Formula & Symmetry & Case & measured & Theory & Remark & Result \\
\hline
LiAg3O2 & Ibam & Cd substituting for Li, 1 in 4 & - & AM05 & - & substitution energy 2.3 eV \\
monoclinic Al$_{4}$Ga$_{3}$As$_{7}$ & Cm & neutral As monovacancy (site 1 of 7), 42-atom supercell, elemental reference states & - & DFT-LDA & doubtful: it includes the strain energy of another functional's geometry & formation energy 4.1 eV \\
ScYN2 & - & (11-20) film, about 8 Å thick, with Bi for the outermost Sc & - & DFT (PBEsol) & - & mean distance to the nearest neighbour 2.168 Å; height between the outermost atoms 6.015 Å; distance from a replaced site to the nearest atom of the rest of the film 2.260 Å \\
trigonal AlGaNAs & P3m1 & (11$\bar{2}$0) facet, film thickness 7.0 Å & - & PET-OMat-S (machine-learned potential) & - & surface energy 0.0 J/m² \\
tetragonal Al$_{4}$Sr & I4/mmm & - & a = 4.461, c = 11.209 Å & r2SCAN meta-GGA & - & lattice constant a 4.441 Å; lattice constant c 11.23 Å \\
hexagonal MoTiTe$_{4}$ & P$\bar{6}$m2 & Bi replacing Te (next to 3 Mo), 1 out of 16 & - & DFT-LDA & - & density of states within about 0.4 eV of the Fermi level 0.607 states/eV per atom \\
monoclinic ordered Sc$_{0.5}$Al$_{0.5}$N & C2/m & neutral Al monovacancy, biaxial ε$_{∥}$ = +1% in (11$\bar{2}$0) ({110} in cubic indices), 36 atoms/cell, μ$_{i}$ from the pure elements & - & PET-OMat-S (machine-learned potential) & - & formation energy 7.8 eV \\
WMoSSe3 & P3m1 & under -2% of biaxial strain in the (0001) plane & - & PBE+D3(BJ) & - & lattice constant a 3.180 Å; lattice constant c 12.70 Å \\